Benchmark for K3Hg11 (Immm)

Volume. Calculations give 29.46 Å³/atom with DFT-r2SCAN. In the lab it is 27.21 Å³/atom (diffraction).

Density. Calculations give 9.36 g/cm³ with DFT-r2SCAN. Measurements give 10.13 g/cm³ (α-La3Al11 type, X-ray density from lattice parameters).